Computed values

Task: estimate the HSE result for Pb2MgSnTe4 in R3m (remark: without LO-TO splitting).
Answer: ω_max(Γ) 199 cm^-1

Task: estimate the GGA-PBEsol result for SrCuNiP2 in I-4m2, #119 (remark: without LO-TO splitting).
Answer: ω_max(Γ) 318 cm^-1

Task: estimate the MACE-MPA-0 (machine-learned potential) result for Cu4PtAl5 in P4/mmm, #123 (remark: without LO-TO splitting).
Answer: ω_max(Γ) 343 cm^-1

Task: estimate the r²SCAN result for ScPdAg in Cmcm, #63 (remark: without LO-TO splitting).
Answer: ω_max(Γ) 240 cm^-1

Task: estimate the r²SCAN result for Hf3TiP4 in P3m1, #156 (at 5 GPa) (remark: without LO-TO splitting).
Answer: ω_max(Γ) 409 cm^-1

Q: What does HSE give for K2ScF5 in P4/mmm, #123 (remark: without LO-TO splitting)?
A: The ω_max(Γ) is 541 cm^-1.

Q: What does rVV10 give for NbZrSnSe6 in R3, #146 (remark: without LO-TO splitting)?
A: The ω_max(Γ) is 229 cm^-1.

Task: estimate the optPBE-vdW result for fluorite CeO2 (+1.5% biaxial strain in the (111) plane) (remark: without LO-TO splitting).
Answer: ω_max(Γ) 412 cm^-1
When unstrained CeO2 (cubic fluorite, Fm-3m) is measured, the highest zone-centre phonon is 462 cm⁻¹ (powder, Raman spectroscopy).

Q: What does PET-OMat-S (machine-learned potential) give for B7N4P3 in I-4m2, #119 (remark: without LO-TO splitting)?
A: The ω_max(Γ) is 1031 cm^-1.

Task: estimate the PET-OMat-S (machine-learned potential) result for ReCu4In in F-43m (on the lattice of MnCu4In) (remark: without LO-TO splitting).
Answer: ω_max(Γ) 323 cm^-1

Task: estimate the GGA-PBEsol result for Nb2Se5 in C2/m, #12 (remark: without LO-TO splitting).
Answer: ω_max(Γ) 359 cm^-1

Q: What does r²SCAN give for MgCd3HgSe5 in R3m, #160 (remark: without LO-TO splitting)?
A: The ω_max(Γ) is 298 cm^-1.

Q: What does rev-vdW-DF2 give for 1T-TaSe2 (+0.8% uniaxial strain along [11-20]) (remark: without LO-TO splitting)?
A: The ω_max(Γ) is 258 cm^-1.

Task: estimate the rVV10 result for V2S in P4/nmm (remark: without LO-TO splitting).
Answer: ω_max(Γ) 369 cm^-1

Q: What does PBEsol+D3(BJ)-ATM give for MgSnF6 in Fm-3m, #225 (remark: without LO-TO splitting)?
A: The ω_max(Γ) is 647 cm^-1.

Q: What does rVV10 give for VCdI4 in C2/m, #12 (remark: without LO-TO splitting)?
A: The ω_max(Γ) is 194 cm^-1.

Task: estimate the PET-OMAD-S (machine-learned potential) result for Mg3BN3 in P4/mmm, #123 (at 5 GPa) (remark: without LO-TO splitting).
Answer: ω_max(Γ) 1767 cm^-1

Q: What does r²SCAN give for half-Heusler CuMgBi in F-43m (at 3 GPa) (remark: without LO-TO splitting)?
A: The ω_max(Γ) is 209 cm^-1.

Task: estimate the r²SCAN result for NiPdIn4 in P4/mmm, #123 (remark: without LO-TO splitting).
Answer: ω_max(Γ) 183 cm^-1

Q: What does PET-MAD-S 1.6 (machine-learned potential) give for HgSiF6 in R-3, #148 (remark: without LO-TO splitting)?
A: The ω_max(Γ) is 684 cm^-1.

Task: estimate the r²SCAN result for MoPtAl2 in P4/mmm, #123 (remark: without LO-TO splitting).
Answer: ω_max(Γ) 362 cm^-1

Task: estimate the PET-OMat-S (machine-learned potential) result for In3BPSb3 in R3m, #160 (remark: without LO-TO splitting).
Answer: ω_max(Γ) 510 cm^-1

Task: estimate the HSE result for delta-Pd2Al3 (remark: without LO-TO splitting).
Answer: ω_max(Γ) 334 cm^-1

Task: estimate the GGA-PBEsol result for MgCuZn in I4mm, #107 (remark: without LO-TO splitting).
Answer: ω_max(Γ) 262 cm^-1